First-principles data

Formula & Space group & Functional & Computed E_g [eV] & measured \\
\hline
tetragonal Tl4Mg3F10 & I4/mmm, No. 139 & hybrid DFT (HSE06) & 4.6 & - \\
cubic Ba8Sr8Ca8WMo7O48 & F-43m, No. 216 & hybrid DFT (HSE06) & 3.5 & - \\
monoclinic GaMoO2 & P2/c, No. 13 & DFT (r2SCAN) & 0.0 & - \\
monoclinic HfGe11N16 & Pm, No. 6 & r2SCANh & 3.5 & - \\
NaAsS2 & P21/c & hybrid DFT (HSE06) & 1.9 & band gap = 2.23 eV \\
orthorhombic SrGa2S4 (strontium gallium sulfide) & Cccm, No. 66 & hybrid DFT (HSE06) & 3.9 & SrGa2S4 (orthorhombic, Fddd): band gap = 4.4 eV \\
triclinic KCu2AsS3 & P-1, No. 2 & DD-RSH-CAM with spin-orbit coupling & 2.7 & - \\
hexagonal Co3Ru & P-6m2, No. 187 & DFT (r2SCAN) & 0.0 & - \\
tetragonal Zn3BeO4 & I-42m, No. 121 & hybrid DFT (HSE06) & 3.4 & - \\
orthorhombic Ag2GeSeS2 & Cmc2_1, No. 36 & hybrid DFT (HSE06) & 1.4 & - \\
tetragonal CuGaOS & P4/nmm, No. 129 & hybrid DFT (HSE06) & 0.4 & - \\
monoclinic Y(SeO3)F & P2_1/c, No. 14 & hybrid DFT (HSE06) & 5.9 & - \\
tetragonal Cs3Ta(O2)4 (cesium tetraperoxotantalate(V)) & I-42m, No. 121 & hybrid DFT (HSE06) & 5.4 & - \\
monoclinic Ba2MnO3 & C2/c, No. 15 & hybrid DFT (HSE06) & 3.2 & - \\
rhombohedral CdInSbTe & R3m, No. 160 & an optimally tuned hybrid with spin-orbit coupling & 0.6 & - \\
Ba(SeCN)2 & C2/c & hybrid DFT (HSE06) & 4.6 & - \\
tetragonal MgHg4In2Te8 & I-4m2, No. 119 & hybrid DFT (HSE06) & 1.1 & - \\
zircon-type scandium orthovanadate & I4_1/amd, No. 141 & hybrid DFT (HSE06) & 4.2 & optical gap = 3.49 eV (77 K, lowest band of the luminescence excitation spectrum) \\
monoclinic Y2FeCrO6 & P2_1/c, No. 14 & hybrid DFT (HSE06) & 3.5 & - \\
orthorhombic Ag2CdGeS4 & Pmn2_1, No. 31 & hybrid DFT (HSE06) & 1.8 & Ag2CdGeS4 (Pna21): band gap = 2.32 eV (UV/vis/NIR diffuse reflectance) \\
Hf14ZrNbO32 & P1 & hybrid DFT (HSE06) & 1.9 & - \\
antifluorite dipotassium monoxide & - & hybrid DFT (HSE06) & 3.1 & - \\
Lu2O2S & P-3m1 & hybrid DFT (HSE06) & 4.2 & band gap = 4.48 eV (powder, diffuse reflectance) \\
β-CoSn3 & - & DFT (r2SCAN) & 0.0 & CoSn3 (phase not stated): band gap = 0 eV (metallic, no gap) \\
rhombohedral CuGe64 & R-3m, No. 166 & DFT (r2SCAN) & 0.0 & - \\
monoclinic BaMn2O4 & P2_1/m, No. 11 & hybrid DFT (HSE06) & 3.1 & - \\
monoclinic Sr2Zn2In & C2/c, No. 15 & hybrid DFT (HSE06) & 0.0 & - \\
Ba2PtTe & Fm-3m & DFT (r2SCAN) & 1.4 & - \\
half-Heusler LiMgBi & - & hybrid DFT (HSE06) & 1.1 & band gap = 0.4 eV (antifluorite type) \\
TiGeO4 & P-421m & hybrid DFT (HSE06) & 3.3 & - \\
cubic CdSc2O4 & Fd-3m, No. 227 & hybrid DFT (HSE06) & 4.5 & - \\
tetragonal SrCaO2 & P4/mmm, No. 123 & hybrid DFT (HSE06) & 4.9 & - \\